Simulation summary

## Sn2GeSi [Pmm2]
PET-MAD-S 1.6 (machine-learned potential) results
remark: without LO-TO splitting
ω_max(Γ): 338 cm-1

## tetragonal MgZnO2 [P-4m2], -1.6% (110) biaxial strain
DFT (PBE) results
hole eff. mass (directional harmonic avg.): 0.798 m₀
E_strain: 2.340 meV per atom
average in-plane normal stress (+ tensile, − compressive): -1.856 GPa

## tetragonal ScTaFeCo [P4mm]
DFT (r2SCAN) results
computed VBM–CBM gap: 0.0 eV

## hexagonal LaRh3Ga2 [P6/mmm], +1% (0001) biaxial strain
MACE-MPA-0 (machine-learned potential) results
volume per atom: 18 Å³ per atom

## trigonal InScAlN3 [P3m1]
DFT (PBE) results
volume per atom: 14 Å³ per atom

## orthorhombic FeCoNi2 [Pmm2], -1% [001] uniaxial strain
optB86b-vdW results
volume per atom: 11 Å³ per atom

## monoclinic HfSSe [P2/m], (100) plane strained biaxially by +3%, remaining dimensions unchanged
PBE+D3(BJ) results
lowest zone-centre optic mode frequency (negative when imaginary): 52.34 cm-1

## InAl5P3As3 [Cm]
PET-MAD-S 1.6 (machine-learned potential) results
lowest zone-centre optic mode frequency (negative when imaginary): 52.24 cm-1

## orthorhombic Fe4CoPt2Ni [Amm2], +1.8% shear deformation between [001] and [010]
PET-OMat-S (machine-learned potential) results
E_strain: 1.553 meV per atom
shear stress τ: 2.314 GPa

## hexagonal TaNb5P6 [P-6]
DFT (r2SCAN) results
remark: doubtful
average DOS within approximately ±0.4 eV of the Fermi level: 0.380 states/eV per atom

## InGa3PAs3 [Pm], -2.25% uniaxial strain along [010]
DFT (PBEsol) results
longest center-to-vertex distance in the In coordination polyhedron: 2.580 angstrom
mean transverse normal strain: 0.539 %

## Zr2WHfSe8, sheet
hybrid DFT (HSE06) results
computed VBM–CBM gap: 0.0 eV

## trigonal Cd4Zn4S7Se [P3m1]
PET-OMat-S (machine-learned potential) results
heat of formation: -0.7 eV/atom

## Fe2Pt2PdNi [Cm], +3.6% uniaxial strain along [100]
DFT (PBEsol) results
average DOS within approximately ±0.2 eV of the Fermi level: 0.866 states/eV per atom
spin polarisation of the electronic states near the Fermi level: -49.71 %
max. atomic spin moment ms: 2.959 Bohr magnetons

## trigonal YLuO3 [P3m1], (0001) plane strained biaxially by +3.6%, remaining dimensions unchanged
DFT (PBE) results
computed VBM–CBM gap: 3.9 eV

## orthorhombic Mn2Fe3Ni7 [Fmmm]
DFT (LDA) results
average DOS within approximately ±0.4 eV of the Fermi level: 1.251 states/eV per atom
spin polarisation of the electronic states near the Fermi level: -0.37 %
max. atomic spin moment ms: 2.511 Bohr magnetons

## orthorhombic ZrTaC2 [Pmm2], -1% (010) biaxial strain
DFT (PBE) results
a-axis length: 2.866 angstrom
lattice constant b: 3.168 angstrom
c-axis lattice parameter: 5.461 angstrom
ρ: 9.920 g/cm^3
nearest-neighbor distance averaged over all atoms: 2.269 angstrom
minimum first-shell distance around Ta: 2.216 angstrom

## monoclinic CsAuBr2Cl [Cm]
MACE-MPA-0 (machine-learned potential) results
heat of formation: -1.1 eV/atom

## rhombohedral MgZn3S3Se [R3m], +1.5% [1-100] uniaxial strain
mBJ results
average electron effective mass: 0.27 m₀

## HfSi2N4 [Cc]
DFT (PBE) results
volume per atom: 11 Å³ per atom

## cubic GaN
GW (G0W0@PBE) results
computed smallest valence-to-conduction band gap at the same k-point: 2.337 eV
measured: band gap 3.28 eV

## cubic Ba2CaWO6, -0.8% (001) biaxial strain
DFT (PBEsol) results
ρ: 6.774 g/cm^3
nearest-neighbor distance averaged over all atoms: 2.160 angstrom
minimum first-shell distance around Ca: 2.239 angstrom
longest center-to-vertex distance in the Ca coordination polyhedron: 2.278 angstrom
relative change in the (001) interplanar spacing: 0.418 %

## hexagonal HfWN2 [P-6m2], at 7.5 GPa
DFT (PBEsol) results
average DOS within approximately ±0.2 eV of the Fermi level: 0.345 states/eV per atom

## orthorhombic FeAuNi2 [Pmma]
r2SCAN+rVV10 results
net magnetization: 1.2 μ_B/atom